Calculated properties

Formula & Space group & Case & Method & Remark & Result & measured \\
\hline
In4PAs3 & Amm2 & - & GGA-PBEsol & - & G_VRH 27.10 GPa; isotropic Young's modulus in the Voigt–Reuss–Hill (VRH) scheme 70.36 GPa; VRH Poisson's ratio 0.298; Vickers hardness HV from an empirical formula 4.093 GPa; isotropic aggregate VP 4.177 km/s; aggregate shear-wave velocity VS 2.240 km/s & - \\
InAl2PAs2 & I-4m2 & under 2 GPa pressure & PBE+D3 & - & theoretical direct band gap 1.263 eV & - \\
AuLiTe4 & P2/c & - & MACE-MPA-0 (machine-learned potential) & - & atomic volume 30.2 A^3/atom & - \\
HfN & P-6m2 & - & GGA-PBEsol & - & density of electronic states g(E) within roughly 0.2 eV on either side of the Fermi level 0.789 states/eV per atom; ⟨vF⟩ 3.367 10⁵ m/s & - \\
ZrSi7C8 & P3m1 & - & DFT-LDA & doubtful & average electron effective mass 0.95 m₀ & - \\
Mg3Ni3As4 & P-43m & - & MACE-MPA-0 (machine-learned potential) & - & formation enthalpy -0.28 eV atom⁻¹ & - \\
YIn2N3 & P-3m1 & on the lattice of YSc2N3 & r2SCAN meta-GGA & - & bulk modulus K 234 GPa & - \\
DyNiSb & F-43m & - & r2SCAN meta-GGA & - & atomic volume 21.1 A^3/atom & volume = 20.92 Å³/atom (diffraction) \\